Formula & Symmetry & Case & Theory & Remark & net magnetization [μB per atom] & measured \\
\hline
Ca1 Cr2 Ni2 O8 & P1 & - & PBE+U & - & 0.46 & - \\
Co2 Na2 O6 Se1 & C2/m & - & PBE+U & - & 0.00 & - \\
Cd1 Mn4 O8 Zn1 & F222 & - & LAK & - & 0.00 & - \\
Ir3 O4 & Fd-3m & - & LDA & - & 0.00 & - \\
KCr3Si2O9 & Cmcm & - & r²SCAN & - & 0.00 & - \\
Mn2GeMoO7 & Cm & -3% biaxial strain in the (001) plane & PBE+U & - & 0.91 & - \\
Al1 C2 Mn2 & Cmmm & - & r²SCAN & - & 0.81 & - \\
cubic spinel MgV$_{2}$O$_{4}$ & - & - & HSE & not the ground state & 0.57 & - \\
Co1 Fe1 Ni1 & P3m1 & - & PBE+D2 & - & 1.58 & Fe0.333Co0.333Ni0.333 (alloy, Fm-3m): saturation moment per atom 1.702 μB (5 K, SQUID magnetometry) \\
FeAl & Pm-3m & -1% biaxial strain in the (110) plane & GGA-PBE & - & 0.35 & - \\
MnPO4 & Cmcm & +1% biaxial strain in the (001) plane & GGA-PBE & - & 0.67 & - \\
rutile VO$_{2}$ & P4$_{2}$/mnm & - & revPBE & - & 0.33 & - \\
MnCr2As2O10 & Fddd & - & PBE+U & - & 0.60 & - \\
ordered EuS$_{0.5}$Te$_{0.5}$ & P4/mmm & - & GGA-PBE & - & 3.49 & - \\
LaNi6Sn6 & P6/mmm & - & GGA-PBE & - & 0.00 & - \\
B1 Co2 & I4/mcm & +3% biaxial strain parallel to (001) & LDA & doubtful & 0.46 & unstrained B1 Co2 (Al2Cu type, I4/mcm): saturation moment per atom 0.507 μB (bulk magnetic measurements) \\
L12 Ni$_{3}$Pt & Pm-3m & - & GGA-PBEsol & - & 0.63 & saturation moment per atom 0.415 μB (Cu3Au type, 0 K, ordered state) \\
ordered Co$_{2}$Si$_{0.75}$Ge$_{0.25}$ & Pm & - & r²SCAN & - & 0.53 & - \\
KMgNiO6I & P312 & +2.4% biaxial strain in the (0001) plane & GGA-PBEsol & - & 0.20 & - \\
Co1 Fe1 Mn1 Pd1 & Pmmm & - & GGA-PBEsol & - & 2.15 & - \\
Li2 O6 Os1 Ta1 & R3 & - & GGA-PBEsol & - & 0.21 & - \\
Cr1 Ni3 & R-3m & - & BLYP & doubtful & 0.20 & - \\
NiFe & Cm & - & GGA-PBE & - & 1.63 & Fe0.5Ni0.5 (alloy, Fm-3m): saturation moment per atom 1.65 μB (magnetisation) \\
Mn1 Si1 & P6$_{3}$/mmc & wurtzite starting geometry & LDA & - & 0.77 & Mn1 Si1 (phase not stated): saturation moment per atom 0.2 μB (spontaneous moment) \\